With PET-OMat-S (machine-learned potential), we obtain for Co6Mg3Al2Si (Immm, orthorhombic) (4.5 GPa) a volume of 11.8 Å³/atom. Calculations on Sr2MnF6 (Cmce) with SevenNet-0 (machine-learned potential) yield a volume of 15.8 Å³/atom. With rev-vdW-DF2, we obtain for TaMo3S5Te3 (P3m1, trigonal) a volume of 20.8 Å³/atom. Calculations on Al4CO4 (Cmc21, orthorhombic) (-1% strain applied along the [100] axis) with DFT-r2SCAN yield a volume of 12.3 Å³/atom. In the lab, unstrained Al4CO4 (Cmc21) shows a volume of 12.46 Å³/atom (diffraction). With DFT-PBEsol, we obtain for Ba3NiNb2O9 (P-3m1) (-2.25% uniaxial strain along [11-20]) a volume of 13.1 Å³/atom. With DFT-PBEsol, we obtain for Nb3S (Pm-3n, cubic) a volume of 15.7 Å³/atom. Calculations on KGaGeO4 (I-4, tetragonal) (I-4 ordering, 100% unlike pairs) with MACE-MPA-0 (machine-learned potential) yield a volume of 17.0 Å³/atom. Calculations on Mn2InN (P63/mmc, hexagonal) with DFT-PBEsol (remark: not the ground state) yield a volume of 11.9 Å³/atom. With DFT-PBEsol, we obtain for perovskite-type Mn4C (Pm-3m) (+3.6% uniaxial strain along [001]) (remark: doubtful) a volume of 10.6 Å³/atom. Calculations on TaIrAgAl (F-43m) with DFT (LDA) yield a volume of 15.4 Å³/atom. With DFT-HSE06, we obtain for ordered ZrIn0.5Al0.25Ga0.25 (Cmmm, orthorhombic) (biaxial ε∥ = +2%, (001) plane) a volume of 21.0 Å³/atom. With PET-OMat-S (machine-learned potential), we obtain for Al6BAs7 (R3m, rhombohedral) a volume of 22.2 Å³/atom.